Simulation summary

| Formula | Symmetry | System | Method | Result | measured |
|---|---|---|---|---|---|
| HfSiO4 | Cmmm | - | PBE | lattice constant a 6.372 Å; lattice constant b 6.563 Å; lattice constant c 2.971 Å; density 7.231 g/cm³; mean distance to the nearest neighbour 1.862 Å; mean distance from Si to its 6 nearest neighbours 1.855 Å | HfSiO4 (hafnon (zircon type), I41/amd): density 6.97 g/cm³ |
| WPtS3Te | P3m1 | Ta substituting for W, 1 in 4 | rev-vdW-DF2 | lattice constant a 3.413 Å; mean distance from the doped site to its 6 nearest neighbours 2.623 Å; change in volume per atom 0.382 % | - |
| orthorhombic HfTiSiGe | Pmmm | gallium-for-germanium substitution (Ga_Ge), 12.5% Ga | PBEsol | lattice constant a 3.746 Å; lattice constant b 3.818 Å; lattice constant c 4.552 Å; mean distance from the doped site to its 12 nearest neighbours 2.817 Å; change in volume per atom -0.115 % | - |
| hexagonal SrCuP | P63/mmc | - | r2SCAN | lattice constant a 4.107 Å; lattice constant c 8.516 Å | a = 4.146, c = 8.376 Å (X-ray diffraction) |
| rhombohedral Ga2TeSe | R3m | phosphorus-for-selenium substitution (P_Se), under -0.5% of biaxial strain in the (0001) plane (on the ordered crystal's own axes), 1 in 7 | PBE+D3(BJ) | lattice constant a 3.919 Å; lattice constant c 23.83 Å; mean distance from the doped site to its 3 nearest neighbours 2.372 Å; change in volume per atom -2.247 % | - |
| rhombohedral Al4Zr2C5 | R-3m | - | r2SCAN | lattice constant a 3.341 Å; lattice constant c 41.00 Å | - |
| tetragonal Pb2ZrTiO6 | I4mm | nitrogen-for-oxygen substitution (N_O) (next to 1 Zr), 1 in 18 | r2SCAN | lattice constant a 5.683 Å; lattice constant c 8.427 Å; mean distance from the doped site to its nearest neighbour 2.071 Å; change in volume per atom 0.322 % | - |
| 2H-ZnS | - | phosphorus-for-sulfur substitution (P_S), 1 in 18 | PBE | lattice constant a 3.837 Å; lattice constant c 6.328 Å; mean distance from the doped site to its 4 nearest neighbours 2.324 Å; change in volume per atom 0.122 % | - |
| tetragonal CuNi3Zn4 | I4/mmm | silver-for-nickel substitution (Ag_Ni) (next to 4 Ni and 8 Zn), under +1.6% of biaxial strain in the (001) plane, 8.33% Ag | PBEsol | lattice constant a 5.351 Å; lattice constant c 6.697 Å; mean distance from the doped site to its 12 nearest neighbours 2.639 Å; change in volume per atom 1.733 % | - |
| hexagonal ScNbInC | P63mc | - | PBE | lattice constant a 3.249 Å; lattice constant c 14.86 Å; density 6.472 g/cm³; mean distance to the nearest neighbour 2.435 Å; shortest distance between two atoms 2.189 Å | - |
| rhombohedral TlIn | R-3m | cadmium-for-thallium substitution (Cd_Tl), 25% Cd | r2SCAN | lattice constant a 3.373 Å; lattice constant c 16.57 Å; mean distance from the doped site to its 12 nearest neighbours 3.376 Å; change in volume per atom -3.531 % | - |
| orthorhombic RbKNb2O6 | Amm2 | - | PBEsol | lattice constant a 3.983 Å; lattice constant b 7.966 Å; lattice constant c 8.249 Å | - |
| trigonal W2SSe3 | P3m1 | tellurium-for-sulfur substitution (Te_S), 1 in 4 | PBE+D3(BJ) | lattice constant a 3.267 Å; lattice constant c 12.85 Å; mean distance from the doped site to its 3 nearest neighbours 2.708 Å; change in volume per atom 2.997 % | - |
| orthorhombic InAl2P3 | Imm2 | - | PBE | lattice constant a 3.991 Å; lattice constant b 11.97 Å; lattice constant c 5.652 Å; density 3.218 g/cm³; mean distance to the nearest neighbour 2.408 Å; shortest distance between two atoms 2.377 Å | - |
| orthorhombic TiIrO4 | Cmmm | iron-for-iridium substitution (Fe_Ir), 1 in 4 | PBE | lattice constant a 6.466 Å; lattice constant b 6.500 Å; lattice constant c 3.046 Å; mean distance from the doped site to its 6 nearest neighbours 1.917 Å; change in volume per atom -2.239 % | - |
| tetragonal Ag2ZnO4 | I41/amd | gallium-for-zinc substitution (Ga_Zn), 1 in 4 | PBEsol | lattice constant a 5.812 Å; lattice constant c 10.82 Å; mean distance from the doped site to its 4 nearest neighbours 1.867 Å; change in volume per atom 0.217 % | - |
| hexagonal BaPtSb | P-6m2 | - | r2SCAN | lattice constant a 4.563 Å; lattice constant c 4.964 Å | a = 4.535, c = 4.884 Å (ordered AlB2 type) |
| orthorhombic NbWCSi | Pmm2 | nitrogen-for-carbon substitution (N_C), 12.5% N | PBEsol | lattice constant a 2.841 Å; lattice constant b 2.862 Å; lattice constant c 6.566 Å; mean distance from the doped site to its 6 nearest neighbours 2.188 Å; change in volume per atom -0.354 % | - |
| hexagonal RhCo | P-6m2 | nickel-for-cobalt substitution (Ni_Co), 1 in 18 | PBEsol | lattice constant a 2.620 Å; lattice constant c 4.137 Å; mean distance from the doped site to its 12 nearest neighbours 2.594 Å; change in volume per atom 0.124 % | - |
| orthorhombic LaPd2Ge2 | Fmmm | aluminum-for-germanium substitution (Al_Ge), under +1.6% of biaxial strain in the (110) plane (on the ordered crystal's own axes), 25% Al | PBE | lattice constant a 6.101 Å; lattice constant b 6.339 Å; lattice constant c 10.36 Å; mean distance from the doped site to its 5 nearest neighbours 2.538 Å; change in volume per atom -0.362 % | - |
| cubic BaCl2 | - | calcium-for-barium substitution (Ca_Ba), 1 in 8 | r2SCAN | lattice constant a 7.260 Å; mean distance from the doped site to its 8 nearest neighbours 3.007 Å; change in volume per atom -2.971 % | - |
| Ti | - | thin (111)-oriented layer, about 14 Å thick | PBE | lattice constant a 2.908 Å; mean distance to the nearest neighbour 2.822 Å; height between the outermost atoms 11.64 Å | - |
| hexagonal Ti6AlSiC4 | P-6m2 | boron-for-carbon substitution (B_C) (site 1 of 2), 1 in 16 | r2SCAN | lattice constant a 3.076 Å; lattice constant c 18.17 Å; mean distance from the doped site to its 6 nearest neighbours 2.177 Å; change in volume per atom 0.630 % | - |
| tetragonal SiC | I-4m2 | under +0.5% of biaxial strain in the (001) plane | PBE | lattice constant a 3.112 Å; lattice constant c 4.365 Å | - |